## alpha-elemental tin, at 0.5 GPa
GFN1-xTB (tight binding) results
cell volume per atom: 34.1 Å³/atom
experiment: Sn (Fd-3m) at ambient pressure: volume 34.19 Å³/atom (diffraction)

## TaVN2 (space group Imm2, orthorhombic)
GGA-PBE results
bulk elastic modulus: 326 GPa